HSE06 hybrid DFT gives Sr₃Pd (space group P6₃22) a calculated energy gap of 0.00 eV.
Measurements on HfSe2 (P-3m1) find a band gap of 1.13 eV (1T octahedral layered). r²SCANh predicts that 1T-HfSe2 (space group P-3m1) has a calculated energy gap of 1.30 eV.
HSE06 hybrid DFT gives Nb₅Fe₄Au (space group P4/mmm) a calculated energy gap of 0.00 eV.
TASK predicts that CsGeSbCl₆ (space group P312) (with the lattice vectors of CsGeSbBr₆) has a calculated energy gap of 3.80 eV.
r2SCAN meta-GGA gives Pt₃NiZn (space group Cmcm) (alternating spin-up and spin-down (001) planes) a calculated energy gap of 0.00 eV.
r2SCAN meta-GGA gives Co5GaC2 (space group Immm) (remark: doubtful: it relaxed to a cell whose proportions differ from the given one's by over 8%) a calculated energy gap of 0.00 eV.
vdW-DF-cx gives YLuTa₂N₄O₂ (space group Fmm2) a calculated energy gap of 0.92 eV.
When unstrained Te (P3121) is measured, the band gap is 0.33 eV (0 K). HSE06 hybrid DFT gives tellurium (space group P3₁21) (+1.2% strain applied along the [0001] axis) a calculated energy gap of 0.84 eV.
HSE06 hybrid DFT gives HgPbS (space group P3m1) (with the lattice vectors of HgGeS) a calculated energy gap of 0.16 eV.
optB88-vdW predicts that PtCuAl2 (space group Imm2) has a calculated energy gap of 0.00 eV.
HSE03 predicts that CdHgZn₃Se₅ (space group Imm2) (+3% equibiaxial strain in (001)) has a calculated energy gap of 1.28 eV.
As measured, KTaO3 (Pm-3m) has a band gap of 3.5 eV (powder, diffuse reflectance). DFT (PBEsol) predicts that KTaO3 (space group R-3) has a calculated energy gap of 4.51 eV.
DFT-LDA predicts that NiSb₄Te₇ (space group P3̄m1) has a calculated energy gap of 0.00 eV.
DFT-LDA gives MgHgTe2 (space group Amm2) a calculated energy gap of 0.63 eV.
HSEsol+SOC predicts that Au₈In₂SnPbSb₄ (space group Cmmm) (+1.5% shear deformation between [100] and [010]) has a calculated energy gap of 0.00 eV.
When Pt (phase not stated) is measured, the band gap is 0 eV (a metal, no gap). HSE06 hybrid DFT gives hexagonal close-packed platinum a calculated energy gap of 0.00 eV.
rSCAN gives IrSbTe (space group P213) a calculated energy gap of 0.89 eV.
HSEsol predicts that AuPd4In (space group Cmmm) has a calculated energy gap of 0.00 eV.
HSE06@PBE gives AlB₃N₄ (space group Imm2) a calculated energy gap of 4.00 eV.
HSE06 hybrid DFT gives SrCuTeF (space group P4/nmm) a calculated energy gap of 2.50 eV.
HSE06 hybrid DFT predicts that CuGaSi₂O₆ (space group R3) (under an applied pressure of 20 GPa) has a calculated energy gap of 3.24 eV.
In experiments on Cu3NbSe4 (P-43m), the band gap is 2.13 eV (optical). DFT-LDA predicts that Cu3NbSe4 (space group I-42m) has a calculated energy gap of 0.16 eV.
In experiments on unstrained YSi2 (phase not stated), the band gap is 0 eV (metallic, no gap). TPSS gives yttrium disilicide (space group P6/mmm) (+1% strain applied along the [0001] axis) a calculated energy gap of 0.00 eV.
HISS gives Co₅Cu (space group P6̄m2) a calculated energy gap of 0.00 eV.
HSE06 hybrid DFT predicts that Ga₂TeSe₂ (space group P1) (+1.2% equibiaxial strain in (001)) has a calculated energy gap of 2.01 eV.
DFT (PBEsol) predicts that Sc₅In₄Sn (space group P4/mmm) (with the lattice vectors of Sc₅In₄Ga) has a calculated energy gap of 0.00 eV.
optB88-vdW gives NbIrCo2 (space group Amm2) (+1% uniaxial strain along [010]) a calculated energy gap of 0.00 eV.
N12 predicts that CdCoF5 (space group Immm) (spins ferromagnetic) has a calculated energy gap of 0.00 eV.
DFT-LDA gives MgTiIrAl (space group F4̄3m) a calculated energy gap of 0.87 eV.
GAM predicts that In2B2PAs3 (space group Cm) has a calculated energy gap of 0.00 eV.
r2SCAN meta-GGA gives Zr₆CN₅ (space group C2/m) (-2% strain applied along the [010] axis) a calculated energy gap of 0.00 eV.
r2SCAN meta-GGA predicts that YbPdAs (space group P6̄2m) (under an applied pressure of 6 GPa) (remark: 4f levels left out) has a calculated energy gap of 0.00 eV.